Computed values

## CoAg4Ni3 in Pm
PET-OMat-S (machine-learned potential) results
volume: 14 Å³ per atom

## BiO<sub>8</sub>SbSc<sub>2</sub> in Cmmm
mTASK results
hole mass (harmonic mean over directions): 1.810 m_e

## Ag<sub>2</sub>CdSnTe<sub>4</sub> in I-42m
MGGAC results
hole mass (harmonic mean over directions): 0.257 m_e
median energy of the optical transitions: 4.348 eV

## AlAsB<sub>5</sub>N<sub>5</sub> in P-6m2
r2SCAN results
calculated band gap: 0.0 eV

## Sb<sub>2</sub>Te<sub>3</sub> in R-3c, [1-100] axis strained uniaxially by +1%
TM results
volume: 34 Å³ per atom
expt.: unstrained Sb2Te3 (R-3m): volume = 31.24 Å³/atom (diffraction)

## CH3BCl5NSi in P21/m
HSE06+D3(BJ) results
calculated band gap: 6.3 eV

## Co5Pd2Ni5 in C2/m, -3% biaxial strain in the (010) plane
r2SCAN results
density of states within about 0.4 eV of the Fermi level: 0.852 states/eV per atom
spin polarisation near the Fermi level: -68.72 %
largest spin moment on one atom: 2.016 μB
energy relative to the unstrained cell: 21.19 meV/atom
mean in-plane stress, positive in tension: -10.39 GPa

## O<sub>4</sub>Sb<sub>2</sub>Sr<sub>3</sub>Te<sub>2</sub> in R-3m
LDA results
mean electron effective mass: 0.45 electron masses

## Na<sub>5</sub>O<sub>4</sub>PTe in P4/nmm
BEEF-vdW results
elastic constant C33: 47.78 GPa
elastic constant C44: 25.20 GPa
Poisson's ratio (Hill average): 0.276
longitudinal speed of sound in a polycrystal: 4.910 km/s
transverse speed of sound in a polycrystal: 2.733 km/s
elastic Debye temperature: 336.4 K

## SrCa4Ag5 in P4/mmm, -1% biaxial strain in the (001) plane
PET-OMat-S (machine-learned potential) results
energy relative to the unstrained cell: 0.713 meV/atom
mean in-plane stress, positive in tension: -0.427 GPa

## Au<sub>6</sub>Ta<sub>7</sub> in R-3m
r2SCAN results
density: 17.57 g/cm³
mean distance to the nearest neighbour: 2.726 Å
lattice constant a: 5.319 Å
lattice constant c: 28.34 Å
mean distance from the Au site to its 12 nearest neighbours: 2.880 Å

## COSe in R3m
rVV10 results
calculated smallest direct gap: 3.792 eV